Simulation summary

VMoS2Se2 [P-6m2] by r²SCAN+rVV10 → density 5.336 g/cm³, mean distance to the nearest neighbour 2.446 Å, lattice constant a 3.247 Å, lattice constant c 12.58 Å, mean distance from the V site to its 6 nearest neighbours 2.378 Å
ordered Ta<sub>1.5</sub>Nb<sub>0.5</sub>Cr [P4/mmm, no. 123] by r2SCAN meta-GGA → density 12.96 g/cm³, mean distance to the nearest neighbour 2.695 Å, lattice constant a 3.122 Å, lattice constant c 9.724 Å, mean distance from the Cr site to its 8 nearest neighbours 2.678 Å
TiCuZnAl [F-43m] by r2SCAN meta-GGA → density 6.027 g/cm³, mean distance to the nearest neighbour 2.632 Å, lattice constant a 6.078 Å, mean distance from the Cu site to its 8 nearest neighbours 2.632 Å
BiSnIn<sub>2</sub>Co [P3m1, no. 156] by r2SCAN meta-GGA → density 8.289 g/cm³, mean distance to the nearest neighbour 2.715 Å, lattice constant a 4.201 Å, lattice constant c 8.076 Å, mean distance from the Co site to its 7 nearest neighbours 2.654 Å
Zr3Pd4P4 [I-42m] by r2SCAN meta-GGA → density 7.176 g/cm³, mean distance to the nearest neighbour 2.497 Å, lattice constant a 5.749 Å, lattice constant c 11.53 Å, mean distance from the P site to its 4 nearest neighbours 2.500 Å
CdMg<sub>5</sub>O<sub>6</sub> [P4/mmm, no. 123] by r2SCAN meta-GGA → density 4.510 g/cm³, mean distance to the nearest neighbour 2.078 Å, lattice constant a 3.063 Å, lattice constant c 12.95 Å, mean distance from the Cd site to its 6 nearest neighbours 2.233 Å
Ga<sub>4</sub>NAs<sub>3</sub> [Amm2, no. 38] by r2SCAN meta-GGA → density 5.478 g/cm³, mean distance to the nearest neighbour 2.213 Å, lattice constant a 3.812 Å, lattice constant b 7.643 Å, lattice constant c 10.77 Å, mean distance from the Ga site to its first shell of neighbours 2.237 Å
Ba2AlTaO6 [Fm-3m] by GGA-PBEsol → density 7.682 g/cm³, mean distance to the nearest neighbour 2.138 Å, lattice constant a 7.938 Å, mean distance from the Ba site to its 3 nearest neighbours 2.807 Å
Hf<sub>2</sub>TiO<sub>6</sub> [P-31m, no. 162] by r2SCAN meta-GGA → density 8.019 g/cm³, mean distance to the nearest neighbour 2.024 Å, lattice constant a 5.243 Å, lattice constant c 4.356 Å, mean distance from the Hf site to its 6 nearest neighbours 2.085 Å
Nb4TaW [P2/m] by GGA-PBEsol → density 11.89 g/cm³, mean distance to the nearest neighbour 2.798 Å, mean distance from W to its 8 nearest neighbours 2.802 Å, mean distance from Ta to its 8 nearest neighbours 2.802 Å
ordered Si<sub>0.125</sub>Ge<sub>0.875</sub> [R3, no. 146] by r2SCAN meta-GGA → density 5.373 g/cm³, mean distance to the nearest neighbour 2.412 Å, lattice constant a 9.780 Å, lattice constant c 6.006 Å, mean distance from Si to its 4 nearest neighbours 2.436 Å, mean distance from Ge to its 4 nearest neighbours 2.479 Å
TaWNbRu [F-43m] by GGA-PBEsol → density 14.64 g/cm³, mean distance to the nearest neighbour 2.740 Å, lattice constant a 6.328 Å, mean distance from the Nb site to its 8 nearest neighbours 2.740 Å
ordered BeZnTe<sub>1.5</sub>Se<sub>0.5</sub> [Pm, no. 6] by r2SCAN meta-GGA → density 5.271 g/cm³, mean distance to the nearest neighbour 2.425 Å, lattice constant a 6.721 Å, lattice constant b 4.051 Å, lattice constant c 7.066 Å, β of the conventional cell 90.22 °
Rb<sub>4</sub>OSe [P4/mmm, no. 123] by r2SCAN meta-GGA → density 3.558 g/cm³, mean distance to the nearest neighbour 3.125 Å, lattice constant a 5.158 Å, lattice constant c 7.662 Å, mean distance from the O site to its 8 nearest neighbours 3.078 Å
V3W2 [I4/mmm] by r2SCAN meta-GGA → density 12.17 g/cm³, mean distance to the nearest neighbour 2.637 Å, lattice constant a 3.059 Å, lattice constant c 15.18 Å, mean distance from the V site to its first shell of neighbours 2.776 Å
PbSn<sub>5</sub>Te<sub>6</sub> [P-31m, no. 162] by r2SCAN meta-GGA → density 6.495 g/cm³, mean distance to the nearest neighbour 3.212 Å, lattice constant a 7.667 Å, lattice constant c 7.866 Å, mean distance from Pb to its 6 nearest neighbours 3.267 Å, mean distance from Sn to its 6 nearest neighbours 3.217 Å
CuGaGe2O6 [R3] by r2SCAN meta-GGA → density 6.362 g/cm³, mean distance to the nearest neighbour 1.893 Å, lattice constant a 4.975 Å, lattice constant c 13.68 Å, mean distance from the Ge site to its 6 nearest neighbours 1.910 Å
AsO<sub>2</sub> [C2/c, no. 15] by r2SCAN meta-GGA → density 5.669 g/cm³, mean distance to the nearest neighbour 1.829 Å, lattice constant a 11.40 Å, lattice constant b 4.487 Å, lattice constant c 5.030 Å, β of the conventional cell 103.1 °
Cu<sub>7</sub>Co [Fmmm, no. 69] by r2SCAN meta-GGA → density 9.101 g/cm³, mean distance to the nearest neighbour 2.522 Å, lattice constant a 5.102 Å, lattice constant b 5.103 Å, lattice constant c 14.12 Å, mean distance from the Cu site to its 12 nearest neighbours 2.533 Å
GaPdZr [Cm, no. 8] by r2SCAN meta-GGA → density 8.668 g/cm³, mean distance to the nearest neighbour 2.719 Å, mean distance from Zr to its 12 nearest neighbours 2.998 Å
CdAg<sub>3</sub> [Pm-3m, no. 221] by r2SCAN meta-GGA → density 10.08 g/cm³, mean distance to the nearest neighbour 2.939 Å, lattice constant a 4.157 Å, mean distance from the Cd site to its 12 nearest neighbours 2.939 Å
ordered WSe<sub>0.5</sub>STe<sub>0.5</sub> [Cm, no. 8] by r²SCAN+rVV10 → density 8.528 g/cm³, mean distance to the nearest neighbour 2.478 Å, lattice constant a 27.18 Å, lattice constant b 3.287 Å, lattice constant c 5.665 Å, β of the conventional cell 100.8 °
Ag<sub>2</sub>LaSi<sub>2</sub> [I4/mmm, no. 139] by GGA-PBEsol → density 7.147 g/cm³, mean distance to the nearest neighbour 2.615 Å, lattice constant a 4.259 Å, lattice constant c 10.53 Å, mean distance from the La site to its 16 nearest neighbours 3.308 Å; vs experimental value: a = 4.295, c = 10.64 Å (diffraction)
AlGaInP<sub>3</sub> [Pmm2, no. 25] by r2SCAN meta-GGA → density 3.819 g/cm³, mean distance to the nearest neighbour 2.397 Å, lattice constant a 3.962 Å, lattice constant b 11.90 Å, lattice constant c 5.613 Å, mean distance from the P site to its 4 nearest neighbours 2.431 Å
Cd2HgZnS4 [P-4m2] by GGA-PBEsol → density 5.472 g/cm³, mean distance to the nearest neighbour 2.458 Å, lattice constant a 4.032 Å, lattice constant c 11.55 Å, mean distance from the S site to its 4 nearest neighbours 2.482 Å
AlMn<sub>3</sub> [Fm-3m, no. 225] by r2SCAN meta-GGA (remark: not the ground state; doubtful) → density 6.053 g/cm³, mean distance to the nearest neighbour 2.576 Å, lattice constant a 5.948 Å, mean distance from the Mn site to its 8 nearest neighbours 2.576 Å; vs experimental value: AlMn3 (Fm-3m): a = 5.79 Å (film, 50 nm, X-ray diffraction)
Hg<sub>5</sub>Cd<sub>2</sub>Te<sub>7</sub> [R3m, no. 160] by r2SCAN meta-GGA → density 7.098 g/cm³, mean distance to the nearest neighbour 2.843 Å, lattice constant a 4.648 Å, lattice constant c 79.55 Å, mean distance from the Cd site to its 4 nearest neighbours 2.841 Å
B1 RaSe by r2SCAN meta-GGA → density 6.311 g/cm³, mean distance to the nearest neighbour 3.424 Å, lattice constant a 6.847 Å, mean distance from the Se site to its 6 nearest neighbours 3.424 Å; vs experimental value: density = 6.43 g/cm³, a = 6.8 Å
Au<sub>4</sub>CuMg<sub>2</sub> [I4/mmm, no. 139] by r2SCAN meta-GGA → density 12.07 g/cm³, mean distance to the nearest neighbour 2.779 Å, lattice constant a 5.674 Å, lattice constant c 7.690 Å, mean distance from the Cu site to its 12 nearest neighbours 2.798 Å
Ga<sub>5</sub>InBN<sub>7</sub> [R3m, no. 160] by r2SCAN meta-GGA → density 6.070 g/cm³, mean distance to the nearest neighbour 1.867 Å, lattice constant a 3.157 Å, lattice constant c 54.43 Å, mean distance from the N site to its first shell of neighbours 1.940 Å
Ag<sub>3</sub>Cs<sub>3</sub>As<sub>2</sub> [R-3m, no. 166] by r2SCAN meta-GGA → density 5.423 g/cm³, mean distance to the nearest neighbour 3.011 Å, lattice constant a 6.465 Å, lattice constant c 22.13 Å, mean distance from the As site to its 3 nearest neighbours 2.544 Å
TiSiO<sub>4</sub> [I4<sub>1</sub>/a, no. 88] by HSE06 hybrid DFT → density 4.419 g/cm³, mean distance to the nearest neighbour 1.703 Å, lattice constant a 4.545 Å, lattice constant c 10.18 Å, mean distance from the Si site to its 4 nearest neighbours 1.651 Å